Computed values

We ran HSE06 on layered hexagonal MgMoN₂ and found that its theoretical band gap is 1.35 eV.
When SrLi2Te2 (space group I4/mmm) is calculated with HSE03, the theoretical band gap is 2.25 eV.
When the Ca-Mg-In-Zn compound CaMgInZn₂ (space group F222) is calculated with HSE06, the theoretical band gap is 0.00 eV.
When B1 sodium bromide is calculated with PBEsol, the theoretical band gap is 4.08 eV. Experiment gives it a band gap of 7.5 eV (NaCl structure, approximate value).
When In₃Ga₂B₂P₇ (space group R3m) is calculated with PBEsol, the theoretical band gap is 0.00 eV.
We ran HISS on monoclinic aluminium niobate and found that its theoretical band gap is 5.91 eV.
When scandium gallium aluminum nitride (ScGaAlN₃) (space group P3m1) (+0.75% biaxial strain parallel to (0001)) is calculated with HSE06, the theoretical band gap is 2.54 eV.
When Cu3Au-type Pt₃In (+2.25% strain along [111], no Poisson relaxation) is calculated with r2SCAN, the theoretical band gap is 0.00 eV. As measured, unstrained Pt3In (Cu3Au type, Pm-3m) has a band gap of 0 eV (a metal, no gap).
We ran CAM-B3LYP on BaTa2As2O11 (space group R-3m) and found that its theoretical band gap is 7.60 eV.
When scandium titanium tin nitride (Sc₂TiSnN) (space group P4/mmm) is calculated with HSE06, the theoretical band gap is 0.00 eV.
When Ta3Ir (space group Pm-3n) (on the lattice of Mo3Ir) is calculated with HSE06, the theoretical band gap is 0.00 eV. As measured, unstrained Ta3Ir (A15, Pm-3n) has a band gap of 0 eV (a metal, no gap).
We ran HSEsol on lanthanum ruthenium zinc germanide (La₂Ru₄ZnGe₃) (space group P-4m2) and found that its theoretical band gap is 0.00 eV.
When the V-W compound VW₃ (space group P4/mmm) is calculated with HSE06, the theoretical band gap is 0.00 eV.
When the Sr-Mg-In compound SrMg₂In₂ (space group I4/mmm) is calculated with r2SCAN+SOC, the theoretical band gap is 0.00 eV.
We ran r2SCANh on AlSiTe (space group R-3m) and found that its theoretical band gap is 1.60 eV.
When Cu2SiS2Se (space group Imm2) is calculated with DD-RSH-CAM, the theoretical band gap is 1.66 eV.
We ran HSEsol on the Hf-Cr-In compound Hf₂CrIn (space group Cmmm) and found that its theoretical band gap is 0.00 eV.
We ran PBEsol on HfFe5 (space group Cmmm) and found that its theoretical band gap is 0.00 eV.
When AsSeBr (space group R3m) (lattice fixed to that of SbSeBr) is calculated with HSE06+D3(BJ), the theoretical band gap is 1.42 eV.
When the Ni-Cu-Al compound Ni₂CuAl (space group I4/mmm) (-0.5% biaxial strain parallel to (001)) is calculated with PBEsol, the theoretical band gap is 0.00 eV.
We ran GW (G0W0 from PBEsol) on Rh₄Bi₄Se₃S (space group R3) and found that its theoretical band gap is 0.66 eV.
We ran DD-PBE0 on Sb2GeO5 (space group Cmc21) and found that its theoretical band gap is 4.05 eV.
We ran HSE06 on calcium orthovanadate (space group C2/m) and found that its theoretical band gap is 5.09 eV. Experiment gives Ca3V2O8 (R3c) an optical gap of 3.55 eV (powder, UV-vis diffuse reflectance onset).
When MgZnTe2 (space group I-42d) (+1% biaxial strain in the (110) plane) is calculated with mBJ, the theoretical band gap is 2.78 eV.
When the Sc-Au-Cd compound Sc₄Au₃Cd (space group R-3m) (at p = 3 GPa) is calculated with PBEsol, the theoretical band gap is 0.00 eV.
When tantalum niobium carbide (TaNb₂C₂) (space group Immm) (lattice fixed to that of ZrNb₂C₂) is calculated with HSE06, the theoretical band gap is 0.00 eV.
When rubidium sodium phosphide (RbNa₂P) (space group Fm-3m) is calculated with TASK, the theoretical band gap is 3.20 eV.
When NaSr2LaSe4 (space group P2/m) (on the lattice of NaSr2LaS4) is calculated with HSE06, the theoretical band gap is 2.05 eV.
When Hg₇S₃SeTe₃ (space group R3m) is calculated with r2SCAN, the theoretical band gap is 0.00 eV.
When Pb₅S₂Te₃ (space group C2/m) is calculated with PBEsol (remark: doubtful: it relaxed to a cell whose proportions differ from the given one's by over 8%), the theoretical band gap is 0.43 eV.
When yttrium scandium sulfide (Y₃ScS₄) (space group Pm-3m) is calculated with HSE06, the theoretical band gap is 0.00 eV.
We ran PBEsol on zinc silicon nitride (space group R-3m) (+2.4% strain along [0001], no Poisson relaxation) and found that its theoretical band gap is 2.16 eV.